Simulation summary

formula, symmetry, functional, volume [Å³ per atom], experiment
trigonal CdAs₂O₆, "P3̄1m, trigonal", r2SCAN, 11.1, "volume = 10.91 Å³/atom (293 K, diffraction)"